Calculated properties

formula, space group, functional, remark, spin moment at the Cr site [μ_B], experiment
Cl3Cr, C2/m, HSEsol, -, 2.73, "Cl3Cr (R-3): ordered moment 2.86 μB (single crystal, for Cr, 5.5 K, single-crystal neutron diffraction)"
spinel CdCr2S4, Fd-3m, rVV10, -, 2.70, "ordered moment 3 μB (normal cubic spinel, single crystal, for Cr, 2 K, SQUID magnetometry)"
C15 Cr2Zr, Fd-3m, RPBE, -, 0.00, -
B4Cr3, Immm, vdW-DF3-opt2, -, 0.00, -
zircon-type CrO4Y, -, r2SCAN0, -, 0.79, -
monoclinic CrS, -, PBE0, -, 3.41, "ordered moment 3.4 μB (monoclinic, for Cr, neutron diffraction)"
delafossite CrCuO2, -, revTPSS, -, 2.31, "ordered moment 2.8 μB (single crystal, for Cr, 5 K, neutron diffraction)"
eskolaite (Cr2O3), -, r2SCAN0, -, 2.44, "ordered moment 2.8 μB (corundum, for Cr, neutron diffraction)"
Cr2O12S3, R-3, HSE06+D3, D3 may have made this false, 2.44, -
TlCr5Se8, C2/m, optB86b-vdW, -, 2.69, -
kosmochlor (CrNaO6Si2), -, revPBE+D3, -, 2.36, ordered moment 2.3 μB (for Cr)
Cr, Im-3m, r2SCAN0, -, 3.38, "ordered moment 0.59 μB (bcc, spin-density-wave antiferromagnet, for Cr)"
CrF3, R-3c, BLYP, -, 2.34, "ordered moment 3 μB (rhombohedral VF3 type, for Cr, neutron diffraction)"
rutile CrO2, -, r2SCAN0, -, 1.82, -
hexagonal CrH, P63/mmc, SCAN, -, 2.23, -
Cr5Ge3, I4/mcm, vdW-DF3-opt2, -, 0.51, -